Calculated properties

BeMgCd2S2Se2 in Pm; PBEsol; mean electron effective mass 0.18 electron masses
WNbVC3 in I4mm, +1% uniaxial deformation along [100]; r2SCAN; volume 10.3 Å³ per atom
CoAl3Ca4O10 in C2; r2SCAN; formation energy -3.01 eV per atom
SnCaKRbO4 in P2/m; PBEsol; static dielectric constant 11.7
Ti4S5Te3 in P3m1; r2SCAN+D3(BJ); lattice constant a 3.522 Å; lattice constant c 24.90 Å; density 4.560 g/cm³; mean distance to the nearest neighbour 2.532 Å; shortest distance from Te to its first shell of neighbours 2.724 Å; longest distance from Te to its first shell of neighbours 2.777 Å
Bi2Ca4O in I4/mmm, shear strain of +4.5% between the [100] and [001] directions; PBEsol (remark: doubtful); static dielectric constant 34.0
Cu4Pd3Zn in Im-3m; SOGGA; volume 12.7 Å³ per atom
Al5C3N in P63mc, -1% (0001) biaxial strain; LDA; theoretical band gap 0.75 eV [observed: unstrained Al5C3N (alloy, P63/mmc): band gap 2.2 eV]
RhPtSi in F-43m; PBEsol; density of states within about 0.2 eV of the Fermi level 0.323 states/eV per atom; mean Fermi velocity 9.041 10⁵ m/s; shear modulus (Hill average) 85.56 GPa; Young's modulus (Hill average) 229.0 GPa; elastic constant C11 436.6 GPa; elastic constant C12 135.7 GPa
AlGa3In2N6 in P3m1; GFN1-xTB (tight binding); bulk modulus 90 GPa
palmierite-type Ba3Nb2O8 in R-3m, -0.8% biaxial strain in the (0001) plane; r2SCAN; theoretical smallest direct gap 5.432 eV
Ga4Ag2Ca in I4/mmm; PBEsol; formation energy -0.18 eV per atom
TlAgSe2O8 in C2/m; MS2; theoretical smallest direct gap 0.440 eV
ZnCuAl in Ama2; r2SCAN; resistivity at 300 K 9.8 μΩ cm
Be4MgS2Se3 in Imm2; r2SCAN; theoretical band gap 3.00 eV
GaTa2C in R3m; PBEsol; lowest optical phonon at the zone centre (negative if imaginary) 110.8 cm⁻¹
Ga2In2Ca in P-3m1; PET-OMAD-S (machine-learned potential) (remark: doubtful: the cell is unstable against strain in DFT); elastic constant C11 89.08 GPa; elastic constant C12 24.56 GPa; elastic constant C13 30.78 GPa; elastic constant C33 45.80 GPa; elastic constant C44 -38.51 GPa
GaAlCdSe3Te in P1, +1.5% (100) biaxial strain; r2SCAN; lattice constant a 5.824 Å; lattice constant b 6.070 Å; lattice constant c 6.952 Å; density 4.796 g/cm³; mean distance to the nearest neighbour 2.484 Å; shortest distance from Ga to its first shell of neighbours 2.437 Å
V2AgCuO6 in R3; MGGAC (remark: doubtful); hole mass (harmonic mean over directions) 3.554 m_e
Ga2Cr in P6/mmm; PBEsol; formation energy 0.19 eV per atom
Al2RhPt in I-4m2; HSE06; density of states within about 0.2 eV of the Fermi level 0.340 states/eV per atom; mean Fermi velocity 6.834 10⁵ m/s
Ca4Se3Te in I4/mmm; PBEsol; elastic constant C13 17.47 GPa; elastic constant C33 112.1 GPa; elastic constant C44 24.52 GPa; Poisson's ratio (Hill average) 0.231; longitudinal speed of sound in a polycrystal 4.721 km/s; transverse speed of sound in a polycrystal 2.792 km/s
Ga2AgV in P4/mmm; HSE06; lowest optical phonon at the zone centre (negative if imaginary) 52.71 cm⁻¹
Pb4SrSe4S in Immm; PBEsol (remark: doubtful); mean electronic relative permittivity 15.66; long-wavelength refractive index (mean over directions) 3.957
Au4Ti in I4/m; WC; density of states within about 0.2 eV of the Fermi level 0.699 states/eV per atom
ScGeSe3 in Cmc21, +0.5% (010) biaxial strain; HSE06; density of states within about 0.2 eV of the Fermi level 0.189 states/eV per atom
CoSn2 in I4/mcm, +1.5% uniaxial strain along [110]; PBEsol; density of states within about 0.2 eV of the Fermi level 0.486 states/eV per atom; energy relative to the unstrained cell 2.286 meV/atom; uniaxial stress, positive in tension 2.768 GPa
RhMn2B2 in Cmmm; PBEsol (remark: without LO-TO splitting); highest zone-center phonon frequency 784 cm⁻¹
BeMgZn2Te4 in P-42m; r2SCAN+D3(BJ)-ATM; volume 27.8 Å³ per atom
AgBiOTe in P4/nmm; LDA; theoretical band gap 0.00 eV
In4NP3 in R3m, +1% (0001) biaxial strain; r2SCAN; lowest optical phonon at the zone centre (negative if imaginary) 43.02 cm⁻¹
Ag2ZnHfTe4 in I-42m; MS-PBEl; volume 31.8 Å³ per atom